DFT results

formula & space group & method & remark & result & experiment \\
\hline
α-VIr & Cmmm & PBE & - & atomic volume 13.8 Å³/atom & volume = 13.67 Å³/atom (diffraction) \\
Rb2AgPtBr6 & I4/mmm & HSEsol & - & atomic volume 29.6 Å³/atom & - \\
orthorhombic GaTeBr & Pnma & r2SCAN+D4 & - & energy change ΔE on giving off solid Br 1.10 eV/atom; weight loss as bromine in the first decomposition step 19.2 % & - \\
orthorhombic CuCdV2O6 & Immm & r2SCAN & - & atomic volume 9.9 Å³/atom & - \\
TlSnSbSe3 & P63 & r2SCAN & - & atomic volume 32.0 Å³/atom & - \\
monoclinic AlP3O9 & P21/c & r2SCAN+rVV10 & without LO-TO splitting & top zone-centre optical mode 1369 cm^-1 & - \\
orthorhombic CsBeAuS2 & Fmmm & HSEsol & - & atomic volume 24.6 Å³/atom & - \\
LaCrS3 & Pnma & r2SCAN & - & crystal density 4.81 g/cm3; signed distance to the hull of all other phases (positive above) -21 meV per atom; cohesive energy 5.06 eV/atom & LaCrS3 (triclinic): density = 4.24 g/cm³ (single crystal, X-ray density) \\